[DFT (PBEsol)] CuAg₈Sb₃ (space group P3m1, #156) (remark: without LO-TO splitting): highest Γ-point phonon frequency = 207 cm⁻¹
[PET-MAD-S 1.6 (machine-learned potential)] In2Ga2N3As (space group Pm) (remark: without LO-TO splitting): highest Γ-point phonon frequency = 713 cm⁻¹
[DFT (PBEsol)] Cu₄Pt₅Co (space group P4/mmm, #123) (remark: without LO-TO splitting): highest Γ-point phonon frequency = 258 cm⁻¹
[MACE-MPA-0 (machine-learned potential)] ThSnSe3 (space group P21/m) (remark: without LO-TO splitting): highest Γ-point phonon frequency = 176 cm⁻¹
[DFT (r2SCAN)] UFe3B2 (space group P6/mmm), +4.5% biaxial strain in the (0001) plane (remark: without LO-TO splitting): highest Γ-point phonon frequency = 647 cm⁻¹
[AM05] PtLiRbF₆ (space group P312, #149) (remark: without LO-TO splitting): highest Γ-point phonon frequency = 576 cm⁻¹
[DFT (PBEsol)] PdPtCo₂ (space group P4/nmm, #129) (remark: without LO-TO splitting): highest Γ-point phonon frequency = 279 cm⁻¹
[hybrid DFT (HSE06)] ZnCr₄Mo (space group F4̄3m, #216) (remark: without LO-TO splitting): highest Γ-point phonon frequency = 384 cm⁻¹
[DFT (r2SCAN)] ZrGeO₄ (space group Cmmm, #65) (remark: without LO-TO splitting): highest Γ-point phonon frequency = 806 cm⁻¹; vs experiment: ZrGeO4 (I41/a): highest zone-centre phonon 802 cm⁻¹ (powder, Raman spectroscopy)
[DFT (r2SCAN)] AlTl₈ (space group I4/mmm, #139) (remark: without LO-TO splitting): highest Γ-point phonon frequency = 95 cm⁻¹
[PET-OMat-S (machine-learned potential)] MgMnTeO6 (space group P312) (remark: not the ground state; without LO-TO splitting): highest Γ-point phonon frequency = 658 cm⁻¹
[MACE-MPA-0 (machine-learned potential)] WTiNb₂C₄ (space group P3m1, #156) (remark: without LO-TO splitting): highest Γ-point phonon frequency = 579 cm⁻¹
[SevenNet-0 (machine-learned potential)] Au₃POSe₃ (space group Cm, #8) (remark: without LO-TO splitting): highest Γ-point phonon frequency = 1118 cm⁻¹
[DFT (PBEsol)] VZr₂Ge₆ (space group C222, #21) (remark: without LO-TO splitting): highest Γ-point phonon frequency = 261 cm⁻¹
[PET-OMat-S (machine-learned potential)] SnLi₄SiS₆ (space group Cm, #8) (remark: without LO-TO splitting): highest Γ-point phonon frequency = 558 cm⁻¹
[MACE-MPA-0 (machine-learned potential)] Hg₅MgSe₆ (space group R32, #155) (remark: without LO-TO splitting): highest Γ-point phonon frequency = 240 cm⁻¹
[MACE-MPA-0 (machine-learned potential)] Pt₇Ge₄ (space group Imm2, #44) (remark: without LO-TO splitting): highest Γ-point phonon frequency = 225 cm⁻¹
[SevenNet-0 (machine-learned potential)] InAg₂Br₅ (space group Cmcm, #63) (remark: doubtful: it relaxed to a cell whose proportions differ from the given one's by over 8%; without LO-TO splitting): highest Γ-point phonon frequency = 198 cm⁻¹
[DFT (PBEsol)] CdFe₂Ti (space group P4/mmm, #123) (remark: doubtful; without LO-TO splitting): highest Γ-point phonon frequency = 285 cm⁻¹
[hybrid DFT (HSE06)] AlPt₄Nb₂Ti (space group R3̄m, #166) (remark: without LO-TO splitting): highest Γ-point phonon frequency = 458 cm⁻¹
[MACE-MPA-0 (machine-learned potential)] Zn₂Ag₉ (space group C2/m, #12) (remark: without LO-TO splitting): highest Γ-point phonon frequency = 142 cm⁻¹
[MACE-MPA-0 (machine-learned potential)] NiPdPtMn (space group P2/m, #10) (remark: without LO-TO splitting): highest Γ-point phonon frequency = 236 cm⁻¹
[DFT (PBEsol)] Sn2HfS6, sheet (remark: without LO-TO splitting): highest Γ-point phonon frequency = 344 cm⁻¹
[SevenNet-l3i5 (machine-learned potential)] PtIrNi₆ (space group P4/mmm, #123) (remark: without LO-TO splitting): highest Γ-point phonon frequency = 271 cm⁻¹